Calculated properties

MgCd2Se3 (P3m1) by HSE06@PBE → calculated E_gap 1.87 eV
TiSiC2 (P-4m2), (110) in-plane biaxial strain of +2% by GW (G₀W₀@PBE) (remark: doubtful: the step to a band edge, which was taken from another method's bands, may not hold here) → calculated E_gap 0.99 eV
KNa3O2 (Pn-3m) by GGA-PBEsol → calculated E_gap 1.51 eV
Sc3PtAu2 (P-3m1) by GGA-PBEsol → calculated E_gap 0.00 eV
YPO4 (yttrium orthophosphate) (I41/amd), at the lattice parameters of YVO4 by mBJ → calculated E_gap 6.85 eV; vs measured: unstrained YPO4 (I41/amd): optical gap 8.55 eV (powder, 7 K, exciton peak in VUV luminescence excitation spectrum)
RuAl6 (R-3) by r²SCAN → calculated E_gap 0.00 eV
L12 AgAu3 (Pm-3m) by GGA-PBE → calculated E_gap 0.00 eV
ScAlN2 (P-4m2) by GGA-PBE → calculated E_gap 2.13 eV